Calculated properties

r2SCAN gives cubic ordered Cd0.75Zn0.25Te (P-43m) a theoretical smallest direct gap of 1.267 eV. HSE06 gives orthorhombic Al3Ga2P3As2 (Imm2) a theoretical smallest direct gap of 2.237 eV. DD-RSH-CAM+SOC gives SrZnO2 (R-3m) (-2% biaxial strain in the (10-10) plane) a theoretical smallest direct gap of 6.205 eV. Measurements on SrZnO2 (Pnma) find a band gap of 3.95 eV (nanostructure, optical absorption edge). TASK gives orthorhombic InNa3P2 (Ibam) (-3% biaxial strain parallel to (001)) a theoretical smallest direct gap of 2.376 eV. Experimentally, unstrained InNa3P2 (P21/c) has a band gap of 1.37 eV (powder, UV-Vis reflectance). B1WC gives orthorhombic Zn2MgSrF8 (Cmmm) (+0.8% biaxial strain parallel to (001)) a theoretical smallest direct gap of 6.787 eV. HSE06 predicts that monoclinic CuAu2FrSe2 (C2/m) (uniaxial strain ∥ [010]: -2%) has a theoretical smallest direct gap of 2.461 eV. HSE06 gives rhombohedral BiScBa2O6 (R-3) (-2% biaxial strain parallel to (0001)) a theoretical smallest direct gap of 3.918 eV. M06-SX predicts that trigonal GeSe (P3m1) has a theoretical smallest direct gap of 1.667 eV. In the lab, GeSe (orthorhombic layered, Pnma) shows a smallest direct gap of 1.21 eV (300 K, photoreflectance). HSE06 predicts that InGa3Sb3As (Pmm2) (-0.75% uniaxial strain along [100]) has a theoretical smallest direct gap of 0.200 eV. SCAN0 gives tetragonal CdHgC4N4S4 (I-4) (uniaxial strain ∥ [100]: +3%) a theoretical smallest direct gap of 4.598 eV. As measured, unstrained CdHgC4N4S4 (I-4) has a band gap of 3.27 eV. HSE06 gives orthorhombic PdK2O2 (Cmc2_1) a theoretical smallest direct gap of 3.477 eV. HSE06+D3(BJ) gives HfSn2Se6 (R-3) a theoretical smallest direct gap of 1.172 eV. r²SCAN0 predicts that rhombohedral Bi2Au3La3SbH3 (R3) has a theoretical smallest direct gap of 1.656 eV. DD-PBE0 gives Li2YGaTe4 (I-4) a theoretical smallest direct gap of 2.752 eV. Hartree-Fock gives rhombohedral AlCdAsS (R3m) (lattice parameters set to CdAlSbS values) a theoretical smallest direct gap of 7.168 eV. HSE06 gives KZrF5 (Immm) (-1.5% biaxial strain in the (001) plane, other dimensions held) a theoretical smallest direct gap of 8.323 eV. HSE06 gives rhombohedral ZnPb3S2Te2 (R3m) a theoretical smallest direct gap of 1.580 eV. HSE06 gives RhAsTe (Pca21) a theoretical smallest direct gap of 1.405 eV. LDA predicts that hexagonal CaRbCO3F (P-6m2) (lattice parameters set to RbSrCO3F values) has a theoretical smallest direct gap of 3.981 eV. SOGGA11-X predicts that zincblende MgSe (F-43m) has a theoretical smallest direct gap of 5.577 eV. Experiment gives it a band gap of 4.05 eV (zinc blende, 300 K). evGW0@r²SCAN predicts that monoclinic Zn3MgS2Te2 (C2) (uniaxial strain ∥ [100]: -1.6%) has a theoretical smallest direct gap of 3.046 eV. LDA+U predicts that trigonal ZrCs2F6 (P-3m1) has a theoretical smallest direct gap of 6.938 eV. B3PW91 gives monoclinic PbMgP2O8 (C2/m) a theoretical smallest direct gap of 3.092 eV. vdW-DF gives tetragonal YScN2 (P4/nmm) a theoretical smallest direct gap of 0.178 eV.